[r2SCAN+D4] thiospinel Rh2CuS4: unit cell dimension a = 9.764 angstrom; vs experiment: a = 9.79 Å (cubic spinel, ceramic, X-ray diffraction)
[GGA-PBE] Cr2O3 (R-3c): C33 = 324 GPa, C44 = 141 GPa, C66 = 89.3 GPa; vs experiment: C33 362 GPa (single crystal), C44 159 GPa (single crystal)